When beta-ruthenium tetraphosphide [P1̄] is calculated with HSEsol, the energy of formation is -0.7 eV per atom. We ran r2SCANh on hexagonal YAuGe [P6₃mc] and found that its energy of formation is -0.9 eV per atom. We ran HSE on beta-lithium aluminide [Fd3̄m] and found that its energy of formation is -0.2 eV per atom. In the lab, it shows a formation enthalpy of -48.1 kJ/mol (298 K). When 1T-zirconium disulphide is calculated with r²SCAN, the energy of formation is -1.8 eV per atom. Measurements on ZrS2 (P-3m1) find a formation enthalpy of -138 kcal/mol (298 K). We ran r2SCAN+D3 on barringerite (diiron phosphide) and found that its energy of formation is -0.4 eV per atom. Measurements on it find a formation enthalpy of -163 kJ/mol (298 K). When Sr2SnSe5 [P21212] is calculated with r2SCAN+rVV10, the energy of formation is -1.4 eV per atom. We ran HSE06+D3 on orthorhombic divanadium pentoxide [Pmmn] and found that its energy of formation is -2.3 eV per atom. Experiment gives it a formation enthalpy of -373 kcal/mol (298 K). When Tl2CeP2S7 [P21/c] is calculated with r²SCAN, the energy of formation is -0.9 eV per atom. When α-dicobalt silicide is calculated with BLYP, the energy of formation is -0.2 eV per atom. In experiments on Co2Si (Pnma), the formation enthalpy is -27.6 kcal/mol (298 K, listed as formation energy). When AlB2-type tantalum diboride is calculated with optB86b-vdW, the energy of formation is -0.7 eV per atom. Experimentally, it has a formation enthalpy of -209.2 kJ/mol (298 K). When CrB-type scandium monosilicide is calculated with revPBE, the energy of formation is -0.8 eV per atom. When monoclinic osmium tetraoxide [C2/c] is calculated with HSE, the energy of formation is -0.8 eV per atom. As measured, it has a formation enthalpy of -94.1 kcal/mol (298 K). When cubic YbIn₃ [Pm3̄m] is calculated with revPBE, the energy of formation is -0.3 eV per atom. We ran BEEF-vdW, with its ensemble's spread on L12 LaPd₃ and found that its energy of formation is -0.8 eV per atom. When dolomite (calcium magnesium dicarbonate) is calculated with optB88-vdW, the energy of formation is -2.4 eV per atom. When it is measured, the formation enthalpy is -2330 kJ/mol (298.15 K, Holland-Powell assessment of calorimetry and phase equilibria). When monoclinic Ni₃Sn₄ [C2/m] is calculated with OFR2, the energy of formation is -0.2 eV per atom. Experimentally, it has a formation enthalpy of -168 kJ/mol. We ran vdW-DF3-opt2 on NaCl-type baria and found that its energy of formation is -2.8 eV per atom. As measured, it has a formation enthalpy of -558 kJ/mol (298 K). We ran r2SCAN0 on rhombohedral NaInSe₂ [R3̄m] and found that its energy of formation is -1.1 eV per atom. When monoclinic Zn₂MoO₄(SeO₃) [P2₁] is calculated with RPBE (remark: it relaxed far from the starting structure), the energy of formation is -1.4 eV per atom. When orthorhombic ZrGeTe₄ [Cmc2₁] is calculated with BEEF-vdW, the energy of formation is -0.5 eV per atom. We ran B3LYP on cubic LaPdBi [F4̄3m] and found that its energy of formation is -1.2 eV per atom. We ran GGA-PBEsol on trigonal Rb₃Sb₂Br₉ [P3̄m1] and found that its energy of formation is -1.1 eV per atom. When Sc2Co [I4/mcm] is calculated with revPBE, the energy of formation is -0.2 eV per atom. Experimentally, it has a formation enthalpy of -80.2 kJ/mol (give or take 0.02, by direct synthesis calorimetry). When orthorhombic potassium tetrathioantimonate is calculated with SCAN, the energy of formation is -1.1 eV per atom.